CoNiSi4 (space group No. 166)
functional: PBEsol
volume per atom: 12.6 Å3/atom

Ga2TeS2 (space group I41md)
functional: r²SCAN+rVV10
volume per atom: 25.4 Å3/atom

Sc4InN3 (space group No. 194)
functional: r²SCAN+rVV10
volume per atom: 14.1 Å3/atom

MnV2O5 (space group No. 63)
functional: r²SCAN+U
volume per atom: 11.4 Å3/atom

Zr24W7N48Te (space group No. 8)
functional: r2SCAN
volume per atom: 12.5 Å3/atom

SmInS3 (space group No. 62)
functional: r2SCAN
volume per atom: 21.1 Å3/atom

ordered CdSiAs0.5P1.5 (space group No. 5)
functional: r²SCANh
volume per atom: 21.8 Å3/atom

Cs2AgTaTe4 (space group No. 70)
functional: r²SCAN+rVV10
volume per atom: 40.4 Å3/atom

Zr5As2Te4 (space group C2/m)
functional: r²SCAN+rVV10
volume per atom: 24.8 Å3/atom

NiAs-type nickel bismuthide
functional: r2SCAN
volume per atom: 19.2 Å3/atom

LaZnGa (space group No. 194)
functional: r²SCAN+rVV10
volume per atom: 23.1 Å3/atom

Chevrel-phase lead molybdenum sulfide
functional: r2SCAN
volume per atom: 19.2 Å3/atom
measured: volume = 18.63 Å³/atom (diffraction)

Sm5Tl2 (space group No. 15)
functional: r2SCAN
volume per atom: 30.3 Å3/atom

Ba2AgO3 (space group Immm)
functional: r2SCAN
volume per atom: 18.2 Å3/atom

Sr23MgSn4O32 (space group No. 65)
functional: r²SCANh
volume per atom: 17.0 Å3/atom

Bi8In3Nb4WO28 (space group No. 1)
functional: r2SCAN
volume per atom: 14.3 Å3/atom

Hf3Ni3Sb4 (space group I-43d)
functional: PBEsol
volume per atom: 18.1 Å3/atom

GeBrF (space group P212121)
functional: r²SCAN+rVV10
volume per atom: 24.1 Å3/atom

Co8Pd (space group No. 139)
functional: r2SCAN
volume per atom: 11.4 Å3/atom

Hf3Cu4Si4 (space group No. 71)
functional: r2SCAN
volume per atom: 14.5 Å3/atom

niobium gallium carbide MAX phase
functional: r²SCAN+rVV10
volume per atom: 14.3 Å3/atom

LiHf3S6 (space group No. 162)
functional: rev-vdW-DF2
volume per atom: 20.5 Å3/atom

Y3SbO6 (space group No. 146)
functional: HSEsol
volume per atom: 14.9 Å3/atom

KCuPtSe5 (space group No. 11)
functional: r²SCAN+rVV10
volume per atom: 24.1 Å3/atom